First-principles data

Compound	Space group	System	measured	Theory	Remark	Result
2H-InCuO$_{2}$	-	-1.2% equibiaxial strain in (0001)	-	r2SCAN+rVV10	-	E$_{strained}$ − E$_{unstrained}$ 2.549 meV atom⁻¹; mean in-plane normal stress in the tension-positive convention -2.555 GPa
Ta$_{2}$O$_{5}$	#8	-	Ta2O5 (Pmmm): volume 12.73 Å³/atom (diffraction)	PBEsol	-	atomic volume 12.5 Å³ per atom
AlGaCaTe$_{4}$	#23	-	-	MACE-MPA-0 (machine-learned potential)	-	atomic volume 32.6 Å³ per atom
Al$_{4}$TeSe$_{2}$S	-	freestanding sheet	-	PBE+D3(BJ)	doubtful	CBM depth below vacuum 3.86 eV
VCoSe$_{4}$	#65	-	-	TPSS	-	theoretical electronic band gap 0.00 eV
AlPO4	P21	-	AlPO4 (phase not stated): optical gap 8.1 eV	PBE0@PBE	-	theoretical electronic band gap 8.11 eV
ZrSiC$_{2}$	#156	-	-	PBEsol	-	atomic volume 13.2 Å³ per atom
Sr3Hf3Al2C2	P-4m2	-	-	PBE	-	calculated density 6.370 g cm⁻³; mean nearest-neighbour (NN) spacing 2.554 Å; a-axis lattice constant 4.791 Å; c-axis lattice parameter 9.953 Å; mean distance between the Sr site and its first-shell neighbors 3.028 Å
Ga3AlPAs3	R3m	+2% biaxial strain in the (0001) plane, other dimensions held	-	GFN1-xTB (tight binding)	-	E$_{strained}$ − E$_{unstrained}$ 8.044 meV atom⁻¹; mean in-plane normal stress in the tension-positive convention 2.675 GPa
Ti$_{2}$SnPb$_{3}$O$_{9}$	#25	-	-	PBEsol	-	lowest zone-center optical phonon frequency (negative if imaginary) 39.09 cm-1
KLaSiS4	P21/m	-1.2% biaxial strain in the (001) plane	-	PET-OMat-S (machine-learned potential)	-	E$_{strained}$ − E$_{unstrained}$ 1.417 meV atom⁻¹; mean in-plane normal stress in the tension-positive convention -0.716 GPa
InGa3Se4	P3m1	-	-	LDA	-	effective mass of electrons 0.07 mₑ
FeMnBi$_{2}$O$_{6}$	#146	(0001)-plane biaxial strain: +3%, cell clamped out of plane	-	PBEsol	-	magnetization M 0.71 μ_B/atom
ordered In$_{0.5}$Sc$_{0.5}$N	#160	-	-	PET-MAD-S 1.6+D3(BJ) (machine-learned potential)	-	bulk modulus K 138 GPa
SrGeO$_{3}$	#155	-	-	MACE-MPA-0 (machine-learned potential)	-	E$_{f}$ -2.10 eV per atom
HgTe	P3221	-1% biaxial strain in the (0001) plane	-	PBEsol	-	E$_{strained}$ − E$_{unstrained}$ 0.821 meV atom⁻¹; mean in-plane normal stress in the tension-positive convention -0.531 GPa
protoenstatite (MgSiO$_{3}$)	-	-2.4% equibiaxial strain in (001)	-	LDA	-	effective mass of electrons 0.44 mₑ
SiGe	R-3m	+3% biaxial strain in the (10-10) plane	-	GFN1-xTB (tight binding)	-	E$_{strained}$ − E$_{unstrained}$ 18.12 meV atom⁻¹; mean in-plane normal stress in the tension-positive convention 3.974 GPa
NiCoW$_{8}$Si$_{2}$	#89	-	-	MACE-MPA-0 (machine-learned potential)	-	elastic tensor component C$_{44}$ 136.7 GPa
Co$_{2}$PtMn$_{3}$Sb$_{3}$	#156	-	-	PBE	-	DOS near E$_{F}$ (about ±0.2 eV) 0.432 states/eV per atom; spin polarization around the Fermi energy 81.71 %; max. atomic spin moment m$_{s}$ 3.351 μB
R8 Si	R-3	at 5 GPa	Si (Fd-3m) at ambient pressure: volume 20.02 Å³/atom (298 K, diffraction)	EDIP (force field)	-	atomic volume 17.6 Å³ per atom
Co$_{2}$FeMoP$_{2}$	#189	under uniaxial strain of +1% in the [0001] direction	-	PBE	-	magnetization M 0.43 μ_B/atom
FeZnO$_{2}$	#123	-	-	PBEsol	-	E$_{f}$ -1.07 eV per atom
NiV$_{2}$	#225	under an applied pressure of 3 GPa	-	LDA	-	DOS near E$_{F}$ (about ±0.2 eV) 1.711 states/eV per atom; mean Fermi velocity ⟨v$_{F}$⟩ 2.602 10⁵ m/s
Ag$_{2}$Sr	#74	+1% equibiaxial strain in (001)	unstrained Ag2Sr (Imma): volume 25.57 Å³/atom (diffraction)	SevenNet-l3i5 (machine-learned potential)	-	atomic volume 26.8 Å³ per atom
NiAs-type BiNi	-	-	-	LDA	-	DOS near E$_{F}$ (about ±0.2 eV) 0.636 states/eV per atom; mean Fermi velocity ⟨v$_{F}$⟩ 6.180 10⁵ m/s
TaZrC$_{2}$	#123	-	-	PW91	-	DOS near E$_{F}$ (about ±0.2 eV) 0.288 states/eV per atom; mean Fermi velocity ⟨v$_{F}$⟩ 7.451 10⁵ m/s
SnGaB$_{2}$	#166	under an applied pressure of 7.5 GPa	-	LDA (VWN)	-	theoretical electronic band gap 0.00 eV
AuBe5-type Ni$_{5}$Hf	-	-	-	PBE	doubtful	magnetization M 0.07 μ_B/atom
rhombohedral FeBiO$_{3}$	-	under an applied pressure of 5 GPa	FeBiO3 (perovskite, R3c) at ambient pressure: ordered moment 3.7 μB (for Fe, neutron diffraction)	HSE06	-	theoretical smallest direct gap 3.437 eV; max. atomic spin moment m$_{s}$ 3.891 μB
BPO4	I222	-	BPO4 (P3121): volume 9.48 Å³/atom (diffraction)	PBE+D3(BJ)	-	atomic volume 11.7 Å³ per atom
ordered Ga$_{0.75}$Al$_{0.25}$N	#6	ordered, space group Pm, 42% unlike pairs	-	r2SCAN	doubtful: it includes the strain energy of another functional's geometry	relative energy vs. the Pm ordering with 38% heteroatomic pairs -0.427 meV atom⁻¹